Calculations on Nb2Pd3 [Immm] with MACE-MPA-0 (machine-learned potential) (remark: without LO-TO splitting) yield a highest zone-center phonon frequency of 178 cm⁻¹.
Calculations on Na2YbCl4 [I4/mmm] with AM05 (remark: 4f levels left out) yield a calculated smallest direct gap of 4.189 eV.
Calculations on InPO₄ [I4₁/amd, no. 141] with SevenNet-0+D3(BJ) (machine-learned potential) yield a volume of 11.2 Å³ per atom. Experiment gives InPO4 (Cmcm) a volume of 11.75 Å³/atom (diffraction).
With optPBE-vdW, we obtain for Hf2V2N3 [I4/mmm] a density of states within about 0.2 eV of the Fermi level of 0.542 states/eV per atom.
With DFT-r2SCAN, we obtain for L11 CuPt a resistivity times mean free path, ρλ (in the basal plane) of 6.757 10⁻¹⁶ Ω m² and a resistivity times mean free path, ρλ (along c) of 15.31 10⁻¹⁶ Ω m².
Calculations on Sr₃P₂ [C2/m, no. 12] with DFT-PBEsol yield a static dielectric constant of 16.2.
With r²SCAN+rVV10, we obtain for PtZrHfSe₆ [P3m1, no. 156] (-0.5% (0001) biaxial strain) an energy relative to the unstrained cell of 0.606 meV/atom and a mean in-plane stress, positive in tension of -0.806 GPa.
Calculations on W₅ZrN₆ [P-3m1, no. 164] with DFT-r2SCAN yield a volume of 10.5 Å³ per atom.
With DFT-r2SCAN, we obtain for ZnAuZr₂ [Pmm2, no. 25] an electron-phonon coupling constant λ of 0.810 and an electrons' mean free path at 300 K of 2.085 nm.
Calculations on BeHgZn2S4 [I-42m] with DFT-r2SCAN yield a lowest optical phonon at the zone centre (negative if imaginary) of 61.12 cm⁻¹.
With MACE-MPA-0 (machine-learned potential), we obtain for Ag2NiSn [P4/mmm] an elastic constant C44 of 27.07 GPa and a Poisson's ratio (Hill average) of 0.378.
With optB88-vdW, we obtain for AgPtCd₂ [P4/mmm, no. 123] (same cell size and shape as Mg₂PtAg) a density of states within about 0.2 eV of the Fermi level of 0.366 states/eV per atom.
Calculations on Ba3TiS4O [R3m] with DFT-r2SCAN yield a mean electron effective mass of 0.97 electron masses.
With MACE-MPA-0 (machine-learned potential), we obtain for Cd₄HgSTe₄ [R3m, no. 160] (+0.8% (0001) biaxial strain) a volume of 35.1 Å³ per atom.
With HSE12s, we obtain for ZnBeCaTe₃ [P3m1, no. 156] a volume of 30.8 Å³ per atom.
Calculations on AlAu₂Sr [R-3m, no. 166] (same cell size and shape as SrPt₂Al) with DFT-HSE06 yield a density of states within about 0.2 eV of the Fermi level of 0.406 states/eV per atom and a mean Fermi velocity of 8.429 10⁵ m/s.
Calculations on Rh₂TaMg [P4/mmm, no. 123] with DFT-PBEsol yield a lowest optical phonon at the zone centre (negative if imaginary) of 109.1 cm⁻¹.
Calculations on Al₂Ge₂O₇ [C2/m, no. 12] with B3LYP+SOC yield a calculated band gap of 6.02 eV.
Calculations on NiMo [Pmma, no. 51] with DFT-PBEsol yield a formation energy of -0.04 eV per atom.
With DFT-PBEsol, we obtain for PbFe₂Ti [Fm-3m, no. 225] a lowest optical phonon at the zone centre (negative if imaginary) of 201.1 cm⁻¹.
With DFT-r2SCAN, we obtain for Pt₂RbKCs₂C₄ [Cm, no. 8] (-2% (010) biaxial strain) a volume of 26.7 Å³ per atom.
With DFT-PBEsol, we obtain for Cu₄RuTi [F-43m, no. 216] a Drude plasma energy (mean over directions) of 2.512 eV, a resistivity times mean free path, ρλ (mean over directions) of 15.30 10⁻¹⁶ Ω m², a Poisson's ratio (Hill average) of 0.372, a longitudinal speed of sound in a polycrystal of 5.432 km/s, a transverse speed of sound in a polycrystal of 2.454 km/s and an elastic Debye temperature of 356.9 K.
With DFT-PBEsol, we obtain for MnFe3 [Pm-3n] (remark: doubtful) a bulk modulus of 185 GPa.
Calculations on InScY₂N₄ [Cmmm, no. 65] (external pressure of 8 GPa) with DFT-HSE06 yield a calculated smallest direct gap of 1.868 eV.